First-principles data

In experiments on SbI3 (R-3), a = 7.48, c = 20.9 Å (diffraction). Calculations on trigonal SbI$_{3}$ with DFT (r2SCAN) yield a lattice constant a of 7.563 angstrom and a unit-cell parameter c of 21.487 angstrom. Measurements on YRh (Pm-3m) find a = 3.409 Å. Calculations on B2 YRh (Pm-3m) with hybrid DFT (HSE06) yield a lattice constant a of 3.410 angstrom. Experiment gives CdFe2O4 (Fd-3m) a = 8.684 Å (spinel). With DFT (r2SCAN), we obtain for spinel CdFe$_{2}$O$_{4}$ (No. 227) a lattice constant a of 8.706 angstrom. Experiment gives NbPt3 (P21/m) b = 5.537 Å (on the paper's own axes). With r2SCAN+D4, we obtain for β-NbPt$_{3}$ a lattice constant a of 4.886 angstrom, a unit-cell parameter b of 5.555 angstrom, a unit-cell parameter c of 9.321 angstrom and a crystallographic angle β of 100.69 degrees. As measured, Sb2O3 (Fd-3m) has a = 11.152 Å (senarmontite, single crystal, X-ray diffraction). With DFT-PBE, we obtain for cubic Sb$_{2}$O$_{3}$ a lattice constant a of 11.567 angstrom. Experimentally, Re2C (P63/mmc) has a = 2.842, c = 9.858 Å (powder XRD). With vdW-DF3-opt2, we obtain for Re$_{2}$C (No. 194) a lattice constant a of 2.849 angstrom and a unit-cell parameter c of 9.865 angstrom. When TlHgCl3 (Pnma) is measured, a = 9.16, b = 4.355, c = 14.04 Å (powder X-ray diffraction, on the paper's own axes). Calculations on TlHgCl$_{3}$ (No. 62) with vdW-DF-cx yield a lattice constant a of 8.967 angstrom, a unit-cell parameter b of 4.291 angstrom and a unit-cell parameter c of 14.047 angstrom. As measured, TiSe2 (P-3m1) has a = 3.527, c = 5.994 Å (1T, normal (high-temperature) phase). Calculations on 1T-TiSe$_{2}$ with r2SCAN+D4 yield a lattice constant a of 3.548 angstrom and a unit-cell parameter c of 6.144 angstrom. In the lab, BeH2 (Ibam) shows a = 4.16, b = 9.082, c = 7.707 Å (diffraction, on the paper's own axes). With HSE06+D3, we obtain for α-BeH2 (Ibam) a lattice constant a of 3.960 angstrom, a unit-cell parameter b of 8.718 angstrom and a unit-cell parameter c of 7.486 angstrom. Measurements on Ni2NbAl (Fm-3m) find a = 5.974 Å (Cu2MnAl type). With DFT (r2SCAN), we obtain for Heusler Ni$_{2}$NbAl a lattice constant a of 5.953 angstrom. Measurements on MnB2 (P6/mmm) find a = 3.009, c = 3.039 Å. Calculations on AlB2-type MnB$_{2}$ (No. 191) with rev-vdW-DF2 yield a lattice constant a of 2.990 angstrom and a unit-cell parameter c of 2.942 angstrom. In experiments on KMnF3 (Pm-3m), a = 4.191 Å (cubic perovskite, 298 K). With MS2, we obtain for cubic perovskite KMnF$_{3}$ (No. 221) a lattice constant a of 4.192 angstrom. Experimentally, Mn3Ir (Pm-3m) has a = 3.78 Å (L12 (AuCu3 type)). With LAK, we obtain for L12 Mn$_{3}$Ir (No. 221) a lattice constant a of 3.920 angstrom. In experiments on CdP2 (P43212), a = 5.28, c = 19.7 Å (tetragonal). With B3LYP, we obtain for tetragonal CdP$_{2}$ a lattice constant a of 5.410 angstrom and a unit-cell parameter c of 20.119 angstrom. With r2SCANh, we obtain for Sb$_{5}$O$_{7}$I (No. 14) a lattice constant a of 6.850 angstrom, a unit-cell parameter b of 12.960 angstrom, a unit-cell parameter c of 13.647 angstrom and a crystallographic angle β of 120.96 degrees. In the lab, YbIn3 (Pm-3m) shows a = 4.611 Å (diffraction). With HSE06+D3, we obtain for YbIn$_{3}$ (No. 221) a lattice constant a of 4.542 angstrom. Experiment gives Th2S3 (Pnma) a = 10.99, b = 3.96, c = 10.85 Å (diffraction, on the paper's own axes). Calculations on Th$_{2}$S$_{3}$ (No. 62) with vdW-DF-cx yield a lattice constant a of 10.819 angstrom, a unit-cell parameter b of 3.907 angstrom and a unit-cell parameter c of 10.726 angstrom. With r2SCAN+D3, we obtain for NbBr$_{5}$ (No. 2) a lattice constant a of 6.524 angstrom, a unit-cell parameter b of 7.106 angstrom, a unit-cell parameter c of 9.663 angstrom, an angle between the b and c axes of 108.93 degrees, a crystallographic angle β of 90.92 degrees and a lattice angle γ of 116.13 degrees. In experiments on Hg3AsS4Br (P63mc), a = 7.43, c = 9.364 Å (hexagonal). Calculations on Hg$_{3}$AsS$_{4}$Br (No. 186) with r2SCAN+D4 yield a lattice constant a of 7.487 angstrom and a unit-cell parameter c of 9.382 angstrom. As measured, Cs2Cd3Te4 (Ibam) has a = 6.667, b = 13.01, c = 15.39 Å (diffraction, on the paper's own axes). With SCAN, we obtain for Cs$_{2}$Cd$_{3}$Te$_{4}$ (No. 72) a lattice constant a of 6.747 angstrom, a unit-cell parameter b of 13.235 angstrom and a unit-cell parameter c of 15.649 angstrom. In experiments on YCu (Pm-3m), a = 3.476 Å (CsCl type, 298 K). Calculations on YCu (No. 221) with HSEsol yield a lattice constant a of 3.449 angstrom. As measured, WB2 (P63/mmc) has a = 2.983, c = 13.879 Å (hexagonal). With vdW-DF2, we obtain for hP12-WB$_{2}$ a lattice constant a of 3.042 angstrom and a unit-cell parameter c of 14.388 angstrom. Experiment gives LiGaTe2 (I-42d) a = 6.338, c = 11.701 Å (chalcopyrite, 300 K, powder XRD). Calculations on chalcopyrite LiGaTe$_{2}$ (No. 122) with r2SCAN0 yield a lattice constant a of 6.354 angstrom and a unit-cell parameter c of 11.743 angstrom. In the lab, CsTbCdSe3 (Cmcm) shows a = 4.261, b = 15.832, c = 11.11 Å (153 K, diffraction, on the paper's own axes). With r2SCAN+rVV10, we obtain for CsTbCdSe$_{3}$ (No. 63) a lattice constant a of 4.254 angstrom, a unit-cell parameter b of 15.818 angstrom and a unit-cell parameter c of 11.094 angstrom. As measured, PtS2 (P-3m1) has a = 3.544, c = 5.029 Å (CdI2 type). With r2SCANh, we obtain for 1T-PtS$_{2}$ a lattice constant a of 3.532 angstrom and a unit-cell parameter c of 5.730 angstrom. In experiments on Cs3As (P63cm), a = 10.783, c = 11.147 Å (single crystal, 293 K, single-crystal X-ray diffraction). With rVV10, we obtain for Cs$_{3}$As (No. 185) a lattice constant a of 10.819 angstrom and a unit-cell parameter c of 11.232 angstrom. In experiments on InSb2S4Cl (C2/m), a = 19.877, b = 3.852, c = 11.484 Å (293 K, X-ray diffraction, on the paper's own axes). Calculations on InSb$_{2}$S$_{4}$Cl (No. 12) with DFT (r2SCAN) yield a lattice constant a of 20.287 angstrom, a unit-cell parameter b of 3.862 angstrom and a unit-cell parameter c of 11.787 angstrom. In experiments on Ti3GeC2 (P63/mmc), a = 3.07, c = 17.76 Å. With DFT-PBE, we obtain for Ti$_{3}$GeC$_{2}$ MAX phase a lattice constant a of 3.096 angstrom and a unit-cell parameter c of 17.899 angstrom. When PrPt2 (Fd-3m) is measured, a = 7.709 Å. With vdW-DF3-opt2, we obtain for PrPt$_{2}$ (No. 227) a lattice constant a of 7.776 angstrom. In the lab, Hf2Cu (I4/mmm) shows a = 3.164, c = 11.153 Å (C11b). Calculations on MoSi2-type Hf$_{2}$Cu with HSEsol yield a lattice constant a of 3.143 angstrom and a unit-cell parameter c of 11.181 angstrom. Experimentally, Mo5Si3 (I4/mcm) has a = 9.642, c = 4.905 Å (W5Si3 type). With BLYP, we obtain for tetragonal Mo$_{5}$Si$_{3}$ (No. 140) a lattice constant a of 9.803 angstrom and a unit-cell parameter c of 4.999 angstrom. Measurements on FeTe2 (Pnnm) find a = 5.29, b = 6.27, c = 3.86 Å (on the paper's own axes). With revPBE+D3, we obtain for marcasite FeTe$_{2}$ a lattice constant a of 5.153 angstrom, a unit-cell parameter b of 6.154 angstrom and a unit-cell parameter c of 3.822 angstrom.